| formula | symmetry | system | lab value | functional | remark | result |
|---|---|---|---|---|---|---|
| amorphous InGaZnO4 of low density (4.75 g/cm³) | - | In atom (bonded to 4 O; 3.61 Å from the defect) at interstitial H (charge -1; as H on metal; nearest metals Ga at 1.7 Å, Zn at 1.7 Å, Zn at 3.4 Å, In at 3.6 Å and Zn at 3.6 Å) | - | HSE06 on r²SCAN geometries | such values missed their lab check, which had only other elements; a learned potential made the glass; usually not the lowest form at this charge | ¹¹⁵In quadrupolar coupling constant C_Q 396 MHz |
| C2 dissociation (C2* → 2 C*) over Ru(0001) | - | - | - | optB88-vdW//rev-vdW-DF2 | not checked against measurements | surface reaction energy ΔE, each adsorbate in its own cell -0.73 eV |
| As on Ga's site near the interface of Al2O3 on As-terminated In0.5Ga0.5As(001) | - | 2.2 Å into the In0.5Ga0.5As from interface 2, the lower As-terminated (001) face of In0.5Ga0.5As against Al2O3, at a site bonded to 4 As, Fermi level at the VBM of In0.5Ga0.5As, against grey As and α-Ga | - | HISS | one site in one model; includes a wider rearrangement of the stack; a hybrid's energy for a metal is a doubtful reference; not checked against measurements | formation energy of the +2 charge state 0.79 eV |
| HfZrO4 | Pc, no. 7 | Ti dopant on a Hf site (Ti_Hf), polar orthorhombic phase, Hf and Zr in alternate (001) planes, charge -2, spin 1, about C1 symmetry, nucleus: Hf with 7 O at 2.06 to 2.29 Å, 3.53 Å from the atom with the most spin | - | HSE06 | - | atomic spin population (Voronoi partitioning) 0.002 electrons; d-orbital spin population in the atom's PAW sphere 0.002 electrons |
| isolated slab with 2 metal-atom layers built from bulk P42/nmc HfO2 in the (001) orientation | - | indexed on a 3.6 × 3.6 × 5.2 Å cell, bare, held to its symmetry | - | one-shot HSE06 on r²SCAN+rVV10 orbitals and geometries | not checked against measurements; keeps its phase only while its symmetry is held | surface energy (mean of both faces) 1.22 J/m^2; total energy relative to the bulk m-phase (P21/c) 1124.6 meV per cation |
| wurtzite ZnO | P6_3mc, no. 186 | Ge dopant on a Zn site (Ge_Zn), charge +2, no free-carrier scattering, 1e20 defects/cm³ | - | r²SCAN + T-matrix and Boltzmann transport | this method missed its lab check on dopants that give free carriers | mean phonon-defect scattering rate τ⁻¹ at 1.5 THz from the mass perturbation V_M alone 0.013 ns⁻¹; mean phonon-defect scattering rate τ⁻¹ at 2 THz from the mass perturbation V_M alone 0.050 ns⁻¹; mean phonon-defect scattering rate τ⁻¹ at 3 THz from the mass perturbation V_M alone 0.72 ns⁻¹; mean phonon-defect scattering rate τ⁻¹ at 4 THz from the mass perturbation V_M alone 0.88 ns⁻¹ |
| gas-phase conversion of MoF6 to MoF5I via protonolysis by HI with release of HF | - | - | - | CCSD(T)//ωB97X-D3(BJ) | the same calculation in ωB97M-V missed its lab check on activation energies; its basis overbinds saddles with such heavy atoms, so the barrier is probably too low | enthalpy of the singlet transition state relative to the separated reactants at 298 K 104.6 kJ mol⁻¹ |
| the aqueous cleavage of the Si-O bond of Si(OSi(OH)3)(OH)2-OSi(OH)3 (a cluster model of SiO2) by acid hydrolysis with H3O⁺ | - | 3 further explicit waters, etchant at 1 mol/L, associative path | - | ωB97M-V/SMD//B3LYP-D4 | this method missed its lab check; probably too high, as the hydronium must stay beside the bond | free energy of the pre-reaction complex with respect to the isolated reactants at 25 °C 23.1 kJ mol⁻¹; ΔG of TS1 for Si-O bond formation at 25 °C with respect to the separate reactants 74.5 kJ mol⁻¹; Gibbs free energy change for forming the intermediate adduct from the separated reactants at 25 °C 72.3 kJ mol⁻¹; ΔG‡ of TS2 (Si–O scission with 2 H transfers, 25 °C) measured from the separated reactants 82.8 kJ mol⁻¹; free energy of the product complex with respect to the isolated reactants at 25 °C 49.8 kJ mol⁻¹ |
| nitrided SiO2/Si(001) | - | O atom (bonded to 2 Si at 1.61 to 1.62 Å with an angle of 158°; 3.3 Å from the defect's centre; 0.7 Å into the amorphous SiO2 from the interface) at an N dangling bond (backed by two Si) with O in place of the N (charge 0; 1.9 Å into the amorphous SiO2 from the interface) in a stack | - | HSE06 ΔSCF | atoms' shifts narrowly missed their lab check; one small model of the interface | O 1s core-level shift with respect to the mean binding energy in the interior of a-SiO2 without the defect -0.81 eV |
| gaseous Zn(dmae) | - | name: (2-dimethylaminoethoxo)zinc | - | r²SCAN-D4//ωB97X-D3(BJ) | not checked against measurements; the ion is at best metastable | adiabatic IP 6.69 eV |
| α-PdBi2 | - | r2SCAN structure, axes b < c < a | - | r2SCAN | - | ⟨v_F⟩ 8.16 ×10⁵ m/s |
| Pd2As | Cmc2_1, no. 36 | axes a < c < b | a = 3.245, b = 16.844, c = 6.576 Å (diffraction, on the paper's own axes) | r2SCAN | - | a-axis lattice constant 3.394 Å; b-axis lattice constant 16.852 Å; lattice parameter c 6.570 Å |
| compacted SiO2 glass | - | one CH4 molecule, at one cell's lowest site, centred 2.91 Å from the nearest atom of the undisturbed glass, closest contact H to O 2.46 Å | - | r²SCAN+rVV10 | not checked against measurements; the glass is a bond-switching model | solution energy (relative to the free gas, negative if bound) -0.15 eV; ZPE correction to E_sol 0.08 eV |
| NbAl3 | I4/mmm | (103) surface, outer planes as cut: Nb/Al/Al/Al at depths of 0.0/0.6/1.2/1.7 Å, axes: 3.8 × 3.8 × 8.6 Å | - | optB88-vdW//rev-vdW-DF2 | not checked against measurements | WF 3.77 eV |
| CH2C(ads) → CHC(ads) + H(ads) on Si-terminated CoSi2(111) | - | - | - | optB88-vdW//rev-vdW-DF2 | not checked against measurements | surface reaction energy ΔE, each adsorbate in its own cell 0.19 eV |
| Al at the Σ9 (114)[1-10] symmetric tilt grain boundary in fcc Rh | - | one solute atom per 1.23 nm² | - | r2SCAN | this method missed its lab check | segregation energy at the most stable site, relative to a substitutional site in bulk Rh (negative = favorable segregation) -0.18 eV |